DFT results

## tetragonal CuAlTi₂ (space group No. 123), neutral interstitial H, 32-atom cell
LDA results
DOS within ~0.4 eV of EF: 0.896 states/eV per atom

## monoclinic Sn₂PbO₃ (space group No. 11), nanosheet, 1 layer
HSE06@PBE results
calculated direct gap Eg,dir: 3.574 eV

## PtGe2 (space group Pnnm), (100) surface, 14.6 Å film
PBE results
workfunction: 4.74 eV

## Sn3S5Se (space group R3), sheet, 2 layers
PBE results
remark: doubtful
ionization energy: 6.65 eV

## zinc-blende GaSb (space group F-43m), (110) surface, 10.8 Å film
HSE06 results
ionization energy: 4.87 eV
lab value: ionisation energy = 4.79 eV (single crystal, (110) face, 1x1 surface)

## GeSi4 (space group C2/m), (100) surface, 16.9 Å film, hydrogen-capped
PBE results
surface formation energy with respect to the bulk and H₂ molecules: 0.271 J/m²

## NbP (space group I41md), (110) surface, 8.2 Å film
PBEsol results
mean distance to the closest neighbouring atom: 2.461 Å
z_max − z_min of the slab's atomic positions: 7.153 Å
minimum interatomic distance: 2.380 Å

## trigonal ordered MoS₀.₅SeTe₀.₅ (space group No. 156), Br atom occupying a Se lattice site (site 1 of 2), 1 in 8
PBE+D3(BJ) results
remark: doubtful
total spin moment ms of the cell: 0.102 μ_B
maximum site-projected spin moment: 0.028 μ_B

## Cd2Hg2TeSe3 (space group P3m1)
PBE results
remark: doubtful: it includes the strain energy of another functional's geometry
mixing enthalpy with respect to P3m1 CdHgTe₂ and P3m1 CdHgSe₂: 6.241 meV/atom

## monoclinic PtNi (space group No. 12), (100) facet, 13.1 Å film
PBEsol results
workfunction: 5.37 eV

## tetragonal Al₂Ru (space group No. 139), Fe atom occupying a Ru lattice site, under -0.5% of biaxial strain in the (001) plane, 1 in 9
rVV10 results
remark: doubtful
total spin moment ms of the cell: 0.295 μ_B
maximum site-projected spin moment: 0.338 μ_B

## stishovite (SiO2) (space group P42/mnm), (001) surface, 6.7 Å film
r2SCAN results
E_vac − E_CBM: 4.05 eV
lab value: SiO2 (amorphous): electron affinity = 0.9 eV (298 K)

## rhombohedral ordered PbS₀.₅Se₀.₅ (space group No. 166), (112̄0) facet, 4.2 Å film
PBEsol results
surface formation energy: 0.27 J/m²

## PdNiSi2 (space group P21/m)
PBE results
cell length a: 5.400 Å
b-axis length: 3.437 Å
c-axis lattice parameter: 5.899 Å

## orthorhombic ordered PtGe₀.₅Si₀.₅ (space group No. 26)
PBE results
cell length a: 3.689 Å
b-axis length: 6.097 Å
c-axis lattice parameter: 5.745 Å
volumetric mass density: 12.62 g cm⁻³
mean distance to the closest neighbouring atom: 2.451 Å
minimum interatomic distance: 2.406 Å

## orthorhombic NbTa₂C₃ (space group No. 71), (010) facet, 6.7 Å film
r2SCAN results
DOS within ~0.2 eV of EF: 0.354 states/eV per atom

## MgZnSe2 (space group R3m), (11-20) surface, 6.1 Å film
PBE0@PBE results
calculated direct gap Eg,dir: 3.970 eV

## RuCuAl4 (space group P4/mmm), (101) surface, 6.7 Å film
PBE results
remark: doubtful
DOS within ~0.2 eV of EF: 0.509 states/eV per atom

## trigonal ordered Ge₀.₆₂₅Si₀.₃₇₅ (space group No. 156), neutral interstitial Li, 32-atom cell, Ge-rich
SevenNet-l3i5 (machine-learned potential) results
energy of formation: -0.32 eV

## tetragonal SnHf₃O₈ (space group No. 121)
PBE results
remark: doubtful: the cell and its end members may not have kept one structure
mixing enthalpy with respect to P42/nmc HfO₂ and P42/nmc SnO₂: -12.28 meV/atom

## tetragonal ordered Hf₀.₅Zr₀.₅N (space group No. 141), (001) facet, 9.0 Å film
LDA results
DOS within ~0.2 eV of EF: 0.405 states/eV per atom

## M'-type TaYO₄, neutral Y vacancy, 24-atom cell
PBEsol results
average outward breathing displacement of the defect's nearest neighbours: 0.160 Å
maximum host-atom displacement: 0.323 Å

## orthorhombic AlTi (space group No. 47), (110) facet, 9.5 Å film
PBEsol results
surface formation energy: 1.59 J/m²

## tetragonal RuNiSi₄ (space group No. 123)
LAK results
calculated bandgap: 0.00 eV

## rhombohedral ordered Mg₀.₅Zn₀.₅O (space group No. 166), (101̄0) facet, 5.3 Å film
LDA results
remark: doubtful: it includes the strain energy of another functional's geometry
surface formation energy: 2.28 J/m²

## CoNiGeSi (space group Pmc21), (010) surface, 11.7 Å film
vdW-DF2 results
workfunction: 4.18 eV

## trigonal ZrHf₂S₆ (space group No. 162), nanosheet, 2 layers
HSE06@PBE results
calculated direct gap Eg,dir: 2.558 eV

## La2NiSnO6 (space group P21/c), (010) surface, 5.8 Å film
PBE results
net spin moment: 0.20 μB per atom

## tetragonal AuZr₂ (space group No. 139), (100) facet, 6.6 Å film
PBE results
DOS within ~0.2 eV of EF: 1.214 states/eV per atom

## HInO2 (space group Pmn21)
PBE results
calculated widest band gap in the vicinity of the Fermi level: 1.753 eV
calculated HOMO-LUMO gap: 1.753 eV
lab value: optical gap = 3.7 eV (at an unstated temperature, by diffuse reflectance, on a powder)

## trigonal PbGeSi₄ (space group No. 156)
PBE results
DOS within ~0.2 eV of EF: 0.123 states/eV per atom

## Li4MgBi3 (space group I4/mmm)
PBE results
K0: 31 GPa